First-principles data

According to HSEsol, Ag3Sn5P6 (I-43m, No. 217) has a ΔE_f of -0.04 eV per atom.
At the r²SCAN level, Hf2MnCo5B2 (P4/mbm, No. 127) (remark: the magnetic order is undecided) shows a site magnetic moment (max.) of 3.49 μ_B, a μ_0M of 0.57 T, an unsigned degree of spin polarisation at E_F of 56 % and a lowest energy among non-FM spin configurations, referenced to FM of 3 meV per magnetic atom.
At the r²SCAN level, La2YSi6N11 (P4bm, No. 100) shows a modulus of elasticity in shear of 103 GPa and a Young's modulus E of 254 GPa.
According to r²SCAN, Cs2VSbO6 (Pnma, No. 62) (temperature: 300) has a r2SCAN BTE lattice thermal conductivity along c at room temperature of 0.45 W m-1 K-1.
At the r²SCAN level, LaBiO4 (C2/c) shows a r2SCAN-BTE phonon thermal conductivity at room temperature, maximised over all directions of 5.46 W m-1 K-1.
When LaGeBO5 (P31) is measured, the volume is 12.23 Å³/atom (diffraction). According to r²SCAN, stillwellite-type LaGeBO5 (P3_1, No. 144) has a mean atomic volume of 12.2 Å^3/atom.
According to r²SCAN, La8LuSc5Al2O24 (P-1, No. 2) (remark: without LO-TO splitting) has a highest phonon wavenumber at q = 0 (without LO–TO splitting) of 706 cm-1.
At the r2SCAN, for the best-conducting or the mean polarisation level, KSrBi2O6 (I-42m, No. 121) shows a photon energy at which the interband ε_2 reaches 1 for the best-conducting or the mean polarization of 1.98 eV and a first plasmon energy E_p (best-conducting or mean polarisation) of 1.60 eV.
At the r2SCAN+rVV10 level, Zn2AuInSn2Te8 (C2/m, No. 12) shows a calculated energy gap of 0.00 eV.
At the HSE06 level, Zn2W3O8 (P63mc) shows a calculated energy gap of 3.01 eV.
At the r²SCAN level, the (11-22) surface of CaSiTeO6 (P312) shows a surface energy per unit area of 1.19 J/m2.
According to HSE06, MgBe7Te8 (C2, No. 5) has a calculated energy gap of 2.73 eV.